At the HSE06+D3 level, Zr4N4BrClI2 (#39) shows a mass density of 4.664 g/cc, a mean distance to the closest neighbouring atom of 2.363 Å, a lattice parameter a of 7.259 Å, a unit-cell parameter b of 8.192 Å and a c-axis lattice parameter of 18.92 Å.
In the lab, C6H8O4 (P1) shows a = 4.558, b = 4.747, c = 8.15 Å (293 K, X-ray diffraction, on the paper's own axes). According to HSE06+D3, C6H8O4 (#1) (biaxial ε∥ = +1.2%, (010) plane) has a lattice parameter a of 4.490 Å, a unit-cell parameter b of 4.557 Å, a c-axis lattice parameter of 8.214 Å, a mass density of 1.507 g/cc, a mean distance to the closest neighbouring atom of 1.093 Å and a minimum first-shell coordination distance d_min of O of 0.975 Å.
At the optB86b-vdW level, MoN (molybdenum mononitride) (#139) (lattice parameters set to CrN values) shows a density of states within about 0.4 eV of the Fermi energy of 0.660 states/eV per atom.
According to HSE, CaSiP2O8 (C2/c) (-1.2% uniaxial strain along [001]) has a calculated energy band gap of 7.79 eV.
According to HSEsol, Al2W3Ni (#5) (P = 8 GPa) has a V/N of 13.9 Å^3/atom.
According to r2SCAN+rVV10, TeOBr4 (I4/m) has a mass density of 4.785 g/cc, a mean distance to the closest neighbouring atom of 2.341 Å, a lattice parameter a of 9.106 Å, a c-axis lattice parameter of 3.877 Å and an avg. NN distance at the Te site (2 neighbors) of 1.939 Å.
At the rev-vdW-DF2 level, Sc2H2IBr3 (#156) shows a CBM effective mass of 1.52 m0.
At the PBEsol+D3(BJ) level, AgSbS (#62) (remark: doubtful: it includes the strain energy of another functional's geometry) shows a formation energy of -0.03 eV per atom.